DFT results

trigonal Ta2Si3C5 (P3m1)
functional: WC
remark: doubtful: it includes the strain energy of another functional's geometry
formation energy: 0.0 eV atom⁻¹

cubic ScF3 (scandium trifluoride) (Pm-3m)
functional: DFT (r2SCAN)
remark: doubtful
directionally averaged hole effective mass (harmonic mean): 3.743 m_e

4H-carborundum, (10-10) in-plane biaxial strain of +1%
functional: PBE+D3(BJ)
atomic volume: 11 Å3/atom
expt.: unstrained SiC (27-layer polytype, R3m): volume = 10.34 Å³/atom (diffraction)

hexagonal Ag2Ba2PSb (P-6m2)
functional: DFT (PBEsol)
ρ: 6.401 g/cm^3
average distance from each atom to its closest neighbor: 2.923 angstrom
lattice parameter a: 4.635 angstrom
average Sb-site bond length (3 nearest neighbors): 2.676 angstrom

orthorhombic Al4CuNiIr2 (Cmmm)
functional: PET-OMat-S (machine-learned potential)
bulk elastic modulus: 173 GPa

cubic BaSrTi2O6 (BST 50/50) (Fm-3m)
functional: DFT (PBEsol)
remark: doubtful: the cells may differ in a second way, such as a distortion that only some of them made, so their differences needn't come from the stated change
ρ: 5.693 g/cm^3
average distance from each atom to its closest neighbor: 2.129 angstrom

monoclinic Ba2Sb2O5 (P21/c), (001) in-plane biaxial strain of -1%
functional: DFT (PBE)
average electron effective mass: 0.58 m_e

PbSrNb2O6 (P4/mmm), +1.2% biaxial strain in the (001) plane
functional: PET-OMAD-S (machine-learned potential)
atomic volume: 13 Å3/atom

hexagonal Al2TeSe (P63mc)
functional: r²SCAN+D3(BJ)
directionally averaged hole effective mass (harmonic mean): 0.435 m_e
Hill shear modulus: 16.64 GPa
polycrystalline Young's modulus (Hill): 41.53 GPa
elastic stiffness coefficient c11: 86.80 GPa
elastic stiffness coefficient c12: 22.61 GPa

tetragonal ZnAuLa2 (P4/mmm), (001) in-plane biaxial strain of +0.8%
functional: DFT (PBE)
out-of-plane strain normal to (001): -0.803 %

tetragonal TiNbPb2O6 (P4mm)
functional: MACE-MPA-0 (machine-learned potential)
elastic stiffness coefficient c44: 17.60 GPa
polycrystalline Poisson's ratio ν (Hill average): 0.301
v_L (polycrystal): 3.446 km s⁻¹
S-wave velocity of the polycrystalline material: 1.840 km s⁻¹
Θ_D (elastic): 255.1 K

tetragonal Ba2FeNbO6 (BFN) (P4/mmm), (100)-layered antiferromagnetic order
functional: HSE03
maximum spin magnetic moment on a single atom: 4.173 Bohr magnetons